Calculated properties

Compound  Symmetry  System  Theory  Remark  Result  measured
BiCa3P  Pm-3m  -  PET-OMat-S (machine-learned potential)  -  volume 32 Å³/atom  -
NbP  I41md  -0.5% biaxial strain in the (001) plane  MACE-MPA-0 (machine-learned potential)  -  energy relative to the unstrained cell 0.987 meV/atom; mean in-plane stress, positive in tension -2.054 GPa  -
Hf2ZrTiSi4  Pm  -  PET-MAD-S 1.6 (machine-learned potential)  -  lowest optical phonon at the zone centre (negative if imaginary) 109.7 cm⁻¹  -
HgO3Si  C2/m  6 GPa  PBE0@PBE  -  theoretical smallest direct gap 2.760 eV  -
MoSTe  -  two-dimensional (2D) nanosheet, cell parameters taken from HfSTe  DFT-LDA  doubtful  work function 5.3 eV  -
Ta3VC4  C2/m  R-3m order  GGA-PBEsol  -  volume 10 Å³/atom  -
ordered Ga0.5Al1.5BN3  P3m1  8 GPa  HSE06@PBE  -  theoretical smallest direct gap 5.261 eV  -
6H-SiC  P63mc  started as P63mc  GGA-PBEsol  -  lattice constant a 3.084 Å; lattice constant c 15.13 Å; density 3.204 g/cm³; mean distance to the nearest neighbour 1.889 Å; shortest distance from Si to another atom 1.888 Å  a = 3.081, c = 15.17 Å (6H, 300 K), density = 3210 kg/m³ (6H, 300 K)
MoNbS8W2  Pmm2  +2% biaxial strain parallel to (010)  r2SCAN+rVV10  -  density of states within about 0.4 eV of the Fermi level 0.209 states/eV per atom  -
Ba2Sn3  Immm  +1.6% biaxial strain parallel to (010)  r2SCAN meta-GGA  -  density of states within about 0.2 eV of the Fermi level 0.502 states/eV per atom  -
CdCoO2  Pbam  -  PBE+U  -  lattice constant a 5.578 Å; lattice constant b 11.34 Å; lattice constant c 3.337 Å  -
monoclinic tungsten diphosphide  -  -2% biaxial strain parallel to (100)  PET-OMat-S (machine-learned potential)  -  volume 15 Å³/atom  unstrained WP2 (C2/m): volume = 14.60 Å³/atom (diffraction)